Calculated properties

Ag2BaS2 (No. 164)
functional: GW (G0W0 from r2SCAN)
calculated energy gap: 2.20 eV

In3TlS5 (No. 12), hole carriers
functional: HSE06 + spin-orbit coupling
maximum power factor divided by relaxation time at 900 K: 34 ×10¹⁰ W/(m K² s)

amorphous bismuth lead tellurium oxide (Pb/(Bi+Pb+Te) = 0.21, Te/(Bi+Pb+Te) = 0.21)
functional: DFT (r2SCAN)
remark: a learned potential made the glass
total dielectric constant (electronic + ionic): 25.894

BaV2O8Se (No. 62), r²SCAN-relaxed geometry
functional: G0W0 from PBE
calculated E_g (direct): 3.51 eV
observed: band gap 2.13 eV (powder, UV-vis diffuse reflectance)

ZnAg2Sr5 (No. 140)
functional: DFT (r2SCAN)
V_zz at the Ag nucleus: -4.58 ×10²¹ V/m²
EFG asymmetry parameter η at the Ag site: 0.27
V_zz at the Zn nucleus: -0.46 ×10²¹ V/m²
EFG asymmetry parameter η at the Zn site: 0.00
absolute value of the nuclear quadrupole coupling constant of zinc: 1.36 MHz
max. NQR freq. (Zn): 0.409 MHz

double perovskite OsYSr2O6, recoil-free γ-ray resonance absorption by osmium-189
functional: DFT (r2SCAN)
signed quadrupole coupling constant (QCC) of Os: 0.81 mm/s
V_zz at the Os nucleus: 1.13 ×10²¹ V/m²
EFG asymmetry parameter η at the Os site: 0.82

BiITe on SnSe2
functional: r2SCAN+rVV10 with HSE06 band edges
remark: this method failed a lab check: barrier for holes
E_v(SnSe2) - E_v(BiITe): -0.719 eV

CuPt2Rh (No. 166)
functional: DFT (r2SCAN)
T_C: 172 K
mean-field critical temperature: 233 K
Weiss temperature: 233 K
magnon energy bandwidth: 194 meV

HfCrSi (Pnma)
functional: DFT (r2SCAN)
antiferromagnetic-to-paramagnetic transition temperature: 1050 K

AlZn2CuSe4 (No. 121)
functional: DFT (r2SCAN)
polaron mass for holes: 0.89 mₑ

KMnSn2Cl8 (P-1)
functional: r2SCAN+U+rVV10 shifted to the HSE06 gap
photon energy hν at the 10 per micron onset of direct absorption: 2.52 eV

ZrTi2Co3 (P4/mmm)
functional: r2SCAN + spin-orbit coupling
m_orb(Zr) for M ∥ c: -0.006 Bohr magnetons
m_orb(Ti) for M ∥ c: -0.011 Bohr magnetons
orbital moment of Zr for a-axis magnetisation: -0.005 Bohr magnetons
orbital moment of Ti for a-axis magnetisation: -0.014 Bohr magnetons

Sr3B6O11F2 (No. 4), O on the F site, 2a site at (0.34, 0.44, 0.9)
functional: r2SCAN with HSE06 band edges
unpaired-electron count n_unp at a net charge of +2: 1

Ba2Si (No. 62), hole carriers
functional: r2SCAN + spin-orbit coupling
remark: The undoped crystal's own electrons and holes change the coefficient by 10 μV/K or more up to 10¹⁸ per cm³ at 300 K, up to 10¹⁹ at 600 K and up to 10²⁰ at 900 K, and the second set's often at heavier doping and lower temperature too. Those values, of which some even have their sign reversed, hang on the gap, and on giving electrons and holes the same relaxation time. r2SCAN usually makes a gap too narrow. HSE06 gives these bands a gap of 0.32 eV
maximum power factor divided by relaxation time at 300 K: 9.6 ×10¹⁰ W/(m K² s)
maximum power factor divided by relaxation time at 600 K: 23 ×10¹⁰ W/(m K² s)
maximum power factor divided by relaxation time at 900 K: 34 ×10¹⁰ W/(m K² s)

Hg2CsF8 (No. 71)
functional: DFT (r2SCAN)
absolute value of the nuclear quadrupole coupling constant of mercury: 162 MHz
max. NQR freq. (Hg): 82.6 MHz

ZnMgO2 (No. 33)
functional: DFT (r2SCAN)
polaron mass for holes: 9.5 mₑ

C36 Fe2Zr (No. 194)
functional: r2SCAN + spin-orbit coupling
magnetocrystalline anisotropy constant: -0.016 MJ/m³
E_MAE: -0.0023 meV per magnetic atom

CoLu3 (No. 62)
functional: r2SCAN + spin-orbit coupling
orbital moment of Co for a-axis magnetisation: 0.036 Bohr magnetons
m_orb(Co) for M ∥ b: 0.028 Bohr magnetons

FeMnTi2 (No. 123)
functional: r2SCAN + spin-orbit coupling
m_orb(Ti) for M ∥ c: -0.014 Bohr magnetons
m_orb(Mn) for M ∥ c: 0.009 Bohr magnetons
m_orb(Fe) for M ∥ c: 0.031 Bohr magnetons
orbital moment of Ti for a-axis magnetisation: -0.015 Bohr magnetons
orbital moment of Mn for a-axis magnetisation: 0.011 Bohr magnetons
orbital moment of Fe for a-axis magnetisation: 0.032 Bohr magnetons

Nb6ScCl18 (No. 148)
functional: r2SCAN+rVV10
magnetic moment per atom: 0.00 μB/atom

HfMg2O4 (No. 12), Mn-for-Hf substitution
functional: r2SCAN with HSE06 band edges
remark: further charges may be stable
full width at half maximum of the emission band at 300 K for hole capture at charge -1: 0.70 eV

Rb3NaIr2O8 (C2/m), 193Ir Mössbauer spectrum
functional: DFT (r2SCAN)
nuclear quadrupole splitting of Ir: -1.95 mm/s
V_zz at the Ir nucleus: -11.8 ×10²¹ V/m²
EFG asymmetry parameter η at the Ir site: 0.66

InMnRh2 (No. 123)
functional: r2SCAN + spin-orbit coupling
magnetocrystalline anisotropy constant: -0.30 MJ/m³
E_MAE: -0.12 meV per magnetic atom

ZnCu3Pt4 (No. 139)
functional: DFT (r2SCAN)
V_zz at the Pt nucleus: 7.23 ×10²¹ V/m²
EFG asymmetry parameter η at the Pt site: 0.74

NiKIO6 (No. 149)
functional: DFT (r2SCAN)
one-dimensional r.m.s. amplitude of vibration of potassium atoms at 298 K: 0.125 Å
one-dimensional r.m.s. amplitude of vibration of nickel atoms at 298 K: 0.071 Å
one-dimensional r.m.s. amplitude of vibration of iodine atoms at 298 K: 0.069 Å
one-dimensional r.m.s. amplitude of vibration of oxygen atoms at 298 K: 0.090 Å

AuSb2S2 (No. 11)
functional: r2SCAN + spin-orbit coupling
remark: The undoped crystal's own electrons and holes change the coefficient by 10 μV/K or more up to 10²¹ per cm³ at 300 K, up to 10²¹ at 600 K and up to 10²¹ at 900 K, and the second set's often at heavier doping and lower temperature too. Those values hang on the overlap, and on giving electrons and holes the same relaxation time. r2SCAN can close a real gap. HSE06 gives these bands no gap
thermopower S at 300 K (undoped, direction of third-highest electrical conductivity): -13 uV/K
thermopower S at 600 K (undoped, direction of third-highest electrical conductivity): -16 uV/K
thermopower S at 900 K (undoped, direction of third-highest electrical conductivity): -29 uV/K

M'-TaLuO4, native Ta interstitial, at the chemical potential limit most favorable to the defect
functional: r2SCAN with HSE06 band edges
formation energy for E_F in the middle of the band gap: 1.12 eV

Au2IrMg3La3 (No. 189)
functional: DFT (r2SCAN)
V_zz at the Au nucleus: 22.1 ×10²¹ V/m²
EFG asymmetry parameter η at the Au site: 0.00
absolute value of the nuclear quadrupole coupling constant of gold: 292 MHz
max. NQR freq. (Au): 146 MHz

amorphous GeO2, W on Ge's site
functional: hybrid DFT (HSE06)
remark: this method failed its lab check; a learned potential made the glass
CTL standard deviation across sites, (0/-1), relative to E_VBM: 0.34 eV

Hf2Co3Ru (R-3m)
functional: r2SCAN + spin-orbit coupling
magnetocrystalline anisotropy constant: 0.52 MJ/m³
E_MAE: 0.094 meV per magnetic atom
anisotropy field B_a: 2.3 T
dimensionless magnetic hardness (κ): 1.44
theoretical limit of the magnetic energy product (BH)_max: 63 kJ/m³

berlinite (AlPO4) (P3121), at 300 K
functional: DFT (r2SCAN)
percent of heat-carrying phonon scattering due to four-phonon processes: 5
100 × κ_C/(κ_P + κ_C): 8

Mo4Rh3Ir2 (C2/m)
functional: DFT (r2SCAN)
V_zz at the Ir nucleus: 2.72 ×10²¹ V/m²
EFG asymmetry parameter η at the Ir site: 0.71
absolute value of the nuclear quadrupole coupling constant of iridium: 53.6 MHz
max. NQR freq. (Ir): 28.9 MHz